Simulation summary

| compound | symmetry | case | functional | remark | result | observed |
|---|---|---|---|---|---|---|
| MnSbO$_{3}$ | C2/c | spins alternating (100) planes | DFT-HSE06 | - | magnetic moment 0.0 μ_B/atom | - |
| TiTaRuCu | F-43m | at 6 GPa | DFT-r2SCAN | - | mean atomic volume 15 A^3/atom | - |
| Ca7CoPb2O12 | C2 | - | PBE+U | - | mean atomic volume 15 A^3/atom | - |
| wurtzite ZnSe | - | - | HSE06@PBE | - | computed min. direct gap 2.409 eV | band gap = 2.79 eV (wurtzite, 0 K) |
| MgCdNF | P3m1 | at 3 GPa | DFT (LDA) | - | mean atomic volume 14 A^3/atom | - |
| CuGaSTe | R3m | +1% uniaxial strain along [0001] | DFT-PBEsol | doubtful: the gap is so narrow that the bands may be crossed or inverted | computed band gap 0.0 eV | - |
| L12 TaRh$_{3}$ | Pm-3m | - | SevenNet-0 (machine-learned potential) | - | formation enthalpy -0.6 eV atom⁻¹ | - |
| B2 NiAl | Pm-3m | - | DFT-PBEsol | - | cell parameter a 2.862 Å; density 6.069 g/cm3; mean nearest-neighbour distance 2.478 Å; shortest bond length from Al to its first coordination sphere 2.478 Å; longest Al bond length in the first coordination shell 2.478 Å | a = 2.887 Å (B2), density = 5.86 g/cm³ |
| CdBe$_{2}$N$_{2}$ | P-3m1 | - | HSE06@PBE | - | computed min. direct gap 2.777 eV | - |
| CoGeO$_{3}$ | C2/c | no spin | DFT-r2SCAN | - | cell parameter a 9.482 Å; unit cell dimension b 8.639 Å; unit cell dimension c 5.079 Å; density 5.811 g/cm3 | CoGeO3 (monoclinic pyroxene, C2/c): a = 9.662, b = 8.993, c = 5.17 Å (300 K, powder XRD, on the paper's own axes) |
| alpha-WO$_{3}$ | P4/nmm | +0.75% biaxial strain in the (001) plane | DFT-PBEsol | - | cell parameter a 5.378 Å; unit cell dimension c 3.891 Å; density 6.843 g/cm3; mean nearest-neighbour distance 1.846 Å; shortest bond length from O to its first coordination sphere 1.779 Å; longest O bond length in the first coordination shell 1.912 Å | unstrained WO3 (P4/nmm): a = 5.303, c = 3.935 Å (diffraction); unstrained WO3 (monoclinic, P21/c): density = 7.2 g/cm³ |
| Cr$_{2}$AlAs | P2$_{1}$ | +3% biaxial strain in the (100) plane, other dimensions held | DFT-PBEsol | doubtful | density of states within about 0.2 eV of the Fermi energy 0.839 states/eV per atom; spin polarization ratio near the Fermi energy 12.46 %; highest spin moment of any atom 1.665 Bohr magnetons; ΔE vs. the undeformed cell 22.92 meV per atom; average in-plane normal stress (+ tensile, − compressive) 8.768 GPa | - |
| ScBa$_{2}$NbO$_{6}$ | P4/mmm | - | TPSS | - | computed band gap 0.6 eV | - |
| ZrNb$_{2}$N$_{3}$ | P-3m1 | - | optB88-vdW | - | formation enthalpy -1.5 eV atom⁻¹ | - |
| CdZnSSe | Pmm2 | - | DFT (LDA) | - | mean atomic volume 23 A^3/atom | - |
| Ti$_{4}$Co$_{5}$Ni | P4/mmm | +0.8% uniaxial strain along [100] | DFT-PBE | - | unit cell dimension c 14.08 Å; density 7.105 g/cm3; mean nearest-neighbour distance 2.529 Å; shortest bond length from Co to its first coordination sphere 2.474 Å; longest Co bond length in the first coordination shell 3.026 Å; average lateral strain -0.306 % | - |